Simulation summary

scandium tantalum oxide (ScTaO4) (Cmc21, #36) / PBE / theoretical smallest direct gap: 3.506 eV
rock-salt SnAs (Fm-3m) / PBEsol / volume: 23.3 Å³ per atom
As1 Br1 Cd2 (P-6m2, #187) / revTPSS (remark: doubtful: it includes the strain energy of another functional's geometry) / energy of formation: -0.21 eV per atom
Cd3 Ge1 In2 O8 (Cm, #8), ε = -3% along [100], all other strain components zero / MACE-MPA-0 (machine-learned potential) / energy relative to the unstrained cell: 8.518 meV/atom / uniaxial stress, positive in tension: -6.403 GPa
cubic BaZrO3, at p = 5 GPa / HSE06 / theoretical smallest direct gap: 5.037 eV [lab value: BaZrO3 (cubic perovskite, Pm-3m) at ambient pressure: smallest direct gap = 4.86 eV (UV-visible transmittance)]
δ-WN (P-6m2), -3% biaxial strain in the (0001) plane / PBEsol / density of states within about 0.2 eV of the Fermi level: 0.493 states/eV per atom / mean Fermi velocity: 7.520 10⁵ m/s / energy relative to the unstrained cell: 40.39 meV/atom / mean in-plane stress, positive in tension: -23.20 GPa
Pd-Pt compound PdPt (P4/mmm, #123), in the unit cell of PdNi / EAM (force field) / bulk modulus: 417 GPa
zincblende GaBi, +1.6% uniaxial strain parallel to [001] / PBEsol (remark: doubtful: the k-mesh, or the interpolation on it, may be too coarse) / density of states within about 0.2 eV of the Fermi level: 0.112 states/eV per atom